Computed values

LAK predicts that orthorhombic InGdBa$_{2}$Se$_{5}$ in Cmc2$_{1}$, no. 36 has a total magnetic moment per atom of 0.8 μ_B/atom.
LDA gives Pb2(VO)3(SeO3)5 in Pnma (remark: in its own antiferromagnetic order) a total magnetic moment per atom of 0.0 μ_B/atom.
optB88-vdW predicts that AlB2-type manganese diboride (remark: in its own antiferromagnetic order) has a total magnetic moment per atom of 0.0 μ_B/atom. Measurements on MnB2 (P6/mmm) find a saturation moment per atom of 0.0833 μB (AlB2 type, bulk magnetic measurements).
BLYP predicts that 1T-NiTe2 in P-3m1 has a total magnetic moment per atom of 0.0 μ_B/atom.
HSE06+D3 gives cubic strontium in Fm$\bar{3}$m, no. 225 a total magnetic moment per atom of 0.2 μ_B/atom.
BEEF-vdW predicts that γ′-tetrairon mononitride has a total magnetic moment per atom of 2.1 μ_B/atom. Measurements on it find a saturation moment per atom of 1.78 μB (cubic, low temperature).
r²SCANh gives TiRh in P4/mmm a total magnetic moment per atom of 0.3 μ_B/atom.
PBE+D3 predicts that Sr2CuO2Br2 in I4/mmm has a total magnetic moment per atom of 0.0 μ_B/atom.
LAK gives C15 Co$_{2}$Zr a total magnetic moment per atom of 0.8 μ_B/atom.
HSE06 predicts that hexagonal La$_{5}$Ge$_{3}$ in P6$_{3}$/mcm, no. 193 has a total magnetic moment per atom of 0.2 μ_B/atom.
PBE+D3 predicts that trigonal cobalt dibromide in P$\bar{3}$m1, no. 164 (remark: D3 may have made this false; in its own antiferromagnetic order) has a total magnetic moment per atom of 0.0 μ_B/atom.
BLYP predicts that CdI2-type titanium(IV) telluride (remark: it relaxed far from the starting structure) has a total magnetic moment per atom of 0.0 μ_B/atom.
BLYP predicts that CsCl-type IrZr has a total magnetic moment per atom of 0.0 μ_B/atom.
rVV10 gives C15 Zn$_{2}$Zr in Fd$\bar{3}$m, no. 227 a total magnetic moment per atom of 0.3 μ_B/atom. In the lab, it shows a saturation moment per atom of 0.04 μB (magnetization measurement).
HSE06 predicts that TiB in Pnma has a total magnetic moment per atom of 0.0 μ_B/atom.
PBEsol predicts that Ba2CoWO6 in Fm-3m (remark: in its own antiferromagnetic order) has a total magnetic moment per atom of 0.0 μ_B/atom. Experiment gives Ba2CoWO6 (Fm-3m) a saturation moment per atom of 0.21 μB (in a saturating field, 1.6 K, pulsed-field magnetization).
PBE0 predicts that rhombohedral vanadium trichloride in R$\bar{3}$, no. 148 has a total magnetic moment per atom of 0.5 μ_B/atom.
PBE+D3 gives triclinic copper(II) tungstate in P$\bar{1}$, no. 2 (remark: in its own antiferromagnetic order) a total magnetic moment per atom of 0.0 μ_B/atom.
rev-vdW-DF2 predicts that orthorhombic cobalt monophosphide in Pnma, no. 62 has a total magnetic moment per atom of 0.0 μ_B/atom.
r²SCAN+U predicts that kamiokite (Mo$_{3}$Fe$_{2}$O$_{8}$) (remark: in its own antiferromagnetic order) has a total magnetic moment per atom of 0.0 μ_B/atom.
BLYP predicts that full-Heusler MnFe$_{2}$Si (remark: in its own antiferromagnetic order) has a total magnetic moment per atom of 0.0 μ_B/atom. When MnFe2Si (Fm-3m) is measured, the saturation moment per atom is 0.44 μB (L21, spontaneous magnetisation at 4.2 or 5 K).
rVV10 gives monoclinic GdK$_{3}$F$_{6}$ in P2$_{1}$/c, no. 14 a total magnetic moment per atom of 0.7 μ_B/atom.
MS2 gives filled skutterudite Os$_{4}$LaSb$_{12}$ a total magnetic moment per atom of 0.0 μ_B/atom.
RPBE predicts that zincochromite (zinc chromite) (remark: in its own antiferromagnetic order) has a total magnetic moment per atom of 0.0 μ_B/atom.
SCAN predicts that CrPdO$_{2}$ delafossite (remark: in its own antiferromagnetic order) has a total magnetic moment per atom of 0.0 μ_B/atom.
rev-vdW-DF2 predicts that ScNi2 in Fd-3m has a total magnetic moment per atom of 0.0 μ_B/atom.
rev-vdW-DF2 predicts that monoclinic chromium trichloride has a total magnetic moment per atom of 0.8 μ_B/atom. Experiment gives CrCl3 (rhombohedral low-temperature phase, R-3) a saturation moment per atom of 0.75 μB (in a saturating field, 2 K, magnetization).
RPBE gives cubanite (Fe$_{2}$CuS$_{3}$) in Pnma, no. 62 (remark: in its own antiferromagnetic order) a total magnetic moment per atom of 0.0 μ_B/atom.
revTPSS predicts that cubic Laves phase Co$_{2}$Nb has a total magnetic moment per atom of 0.2 μ_B/atom.
vdW-DF3-opt2 predicts that cubic In$_{3}$Ce in Pm$\bar{3}$m, no. 221 (remark: in its own antiferromagnetic order) has a total magnetic moment per atom of 0.0 μ_B/atom.
PBE+D3 predicts that half-Heusler BiPdGd (remark: in its own antiferromagnetic order) has a total magnetic moment per atom of 0.0 μ_B/atom.
vdW-DF2 predicts that B2 FeTi has a total magnetic moment per atom of 0.0 μ_B/atom.